First-principles data

Calculations on a neutral Ge-on-Se antisite in SnGe2SeTe2 (P3m1) (24-atom cell, from the pure elements) with TPSS (remark: doubtful: it includes the strain energy of another functional's geometry) yield a defect formation enthalpy ΔHf of 1.80 eV.
With LDA, we obtain for a neutral Ti vacancy in HfTiN2 (P4/mmm) (under +2% of biaxial strain in the (001) plane, 32-atom cell, from the pure elements) (remark: doubtful: it includes the strain energy of another functional's geometry) a defect formation enthalpy ΔHf of 3.36 eV.
With MACE-MPA-0 (machine-learned potential), we obtain for Sn2BiSb3Te8 (Pm) a volume of 32.6 Å³ per atom.
With GGA-PBEsol, we obtain for chalcopyrite silver selenogallate a lattice parameter a of 5.917 Å, a c lattice constant of 11.11 Å, a volumetric mass density of 5.733 g/cc, an average nearest-neighbor distance of 2.470 Å and a shortest interatomic distance of 2.426 Å. Experimentally, it has a = 5.97, c = 10.87 Å (experiment) and a density of 5.7 g/cm³ (chalcopyrite, 298 K).
Calculations on Cu substituting for Cd in CdZrSb2 (P3m1) (16.7% Cu) with GGA-PBE yield a computed E_LUMO − E_HOMO of 0.000 eV.
With LDA, we obtain for SnSi4CGe4 (Cm) a density of states within about 0.4 eV of the Fermi energy of 0.117 states/eV per atom.
Calculations on the (010) surface of Ti4CN3 (C2/m) (6.0 Å film) with GGA-PBEsol yield a surface energy γ of 3.26 J/m².
Calculations on the (110) facet of δ′-dititanium nitride (7.3 Å film) with LDA yield a work function Φ of 2.93 eV.
With r2SCAN+D3(BJ), we obtain for neutral interstitial hydrogen (H_i) in SnSi7Ge8 (I-4m2) (32-atom cell, from the pure elements) (remark: doubtful: it includes the strain energy of another functional's geometry) a defect formation enthalpy ΔHf of 1.54 eV.
With GGA-PBEsol, we obtain for the (10-10) surface of PdAu (R-3m) (4.9 Å film) a work function Φ of 5.54 eV.
Calculations on a neutral oxygen monovacancy (VO) (site 4 of 8) in TiZr2HfO8 (Pm) (24-atom cell, from the pure elements) with MACE-MPA-0+D3(BJ) (machine-learned potential) yield a defect formation enthalpy ΔHf of 4.25 eV.
With PBE+D3, we obtain for a neutral tin antisite on the indium site (SnIn) (site 2 of 3) in SnIn3Au2 (R3m) (24-atom cell, from the pure elements) (remark: doubtful: it includes the strain energy of another functional's geometry) a defect formation enthalpy ΔHf of 0.28 eV.